evGW@r2SCAN gives As substituting for N in RuCd2C6N6 (space group P-31m) (1 in 18) a calculated maximum bandgap in the neighbourhood of the Fermi energy of 4.256 eV and a calculated HOMO-LUMO energy gap ΔEHL of 4.256 eV.
BEEF-vdW predicts that B incorporated on the Si sublattice in Fe-langasite Sr3Fe3Si2NbO14 (1 in 6) (remark: not the ground state) has a calculated maximum bandgap in the neighbourhood of the Fermi energy of 0.707 eV and a calculated HOMO-LUMO energy gap ΔEHL of 0.000 eV.
DFT-PBEsol predicts that Sb incorporated on the Pb sublattice (site 1 of 2) in KTlPb2Br6 (space group R3) (1 in 6) (remark: doubtful: the moment doesn't fit the electron count, so bands are partly filled on this k-mesh) has a calculated maximum bandgap in the neighbourhood of the Fermi energy of 1.674 eV and a calculated HOMO-LUMO energy gap ΔEHL of 0.000 eV.
DD-r2SCANH gives In incorporated on the Ga sublattice (next to 2 N) in Ga3NAs2 (space group C2221) (1 in 12) a calculated maximum bandgap in the neighbourhood of the Fermi energy of 0.941 eV and a calculated HOMO-LUMO energy gap ΔEHL of 0.941 eV.
DFT (r2SCAN) gives Te substituting for I in RbSr2O6I (space group R-3) (1 in 4) a calculated maximum bandgap in the neighbourhood of the Fermi energy of 3.259 eV and a calculated HOMO-LUMO energy gap ΔEHL of 0.000 eV.
hybrid DFT (HSE06) gives Cd incorporated on the Ge sublattice in orthorhombic magnesium germanium nitride (space group Pna21) (1 in 8) a calculated maximum bandgap in the neighbourhood of the Fermi energy of 2.376 eV, a calculated HOMO-LUMO energy gap ΔEHL of 0.757 eV, a cell spin magnetic moment of 2 μ_B and a maximum atom-resolved spin moment of 0.426 μ_B. In the lab, MgGeN2 (Pna21) shows a band gap of 4.28 eV (film, optical transmittance).
DD-RSH-CAM predicts that neutral interstitial H in La2Y3LuO9 (space group P3m1) (45-atom cell) has a calculated maximum bandgap in the neighbourhood of the Fermi energy of 4.568 eV, a calculated HOMO-LUMO energy gap ΔEHL of 1.839 eV, a cell spin magnetic moment of 1 μ_B and a maximum atom-resolved spin moment of 0.078 μ_B.
hybrid DFT (HSE06) gives As substituting for Al (5-fold site) in Al2SiO5 (space group Pnnm) (1 in 16) a calculated maximum bandgap in the neighbourhood of the Fermi energy of 4.311 eV and a calculated HOMO-LUMO energy gap ΔEHL of 4.311 eV. Measurements on undoped Al2SiO5 (andalusite, Pnnm) find a band gap of 9.2 eV (300 K, normal-incidence specular reflectance).
DD-r2SCANH gives Sn incorporated on the Bi sublattice in RbK2BiI6 (space group R3) (1 in 4) a calculated maximum bandgap in the neighbourhood of the Fermi energy of 2.154 eV, a calculated HOMO-LUMO energy gap ΔEHL of 1.678 eV, a cell spin magnetic moment of 1 μ_B and a maximum atom-resolved spin moment of 0.223 μ_B.
HSE06@PBE predicts that InF3 (indium trifluoride) (space group R-3c) (under -1.5% of biaxial strain in the (0001) plane) has a calculated maximum bandgap in the neighbourhood of the Fermi energy of 6.425 eV and a calculated HOMO-LUMO energy gap ΔEHL of 6.425 eV. Experimentally, unstrained InF3 (R-3c) has a band gap of 8.2 eV.
DFT (r2SCAN) predicts that a neutral Cs vacancy defect in Cs2ZnSi (space group Cmcm) (32-atom cell) (remark: doubtful: the moment doesn't fit the electron count, so bands are partly filled on this k-mesh) has a calculated maximum bandgap in the neighbourhood of the Fermi energy of 0.762 eV and a calculated HOMO-LUMO energy gap ΔEHL of 0.000 eV.
r2SCANh gives P substituting for N (next to 1 Ge and 2 Si) in GeSiN2O (space group Pmm2) (1 in 16) a calculated maximum bandgap in the neighbourhood of the Fermi energy of 4.522 eV and a calculated HOMO-LUMO energy gap ΔEHL of 4.522 eV.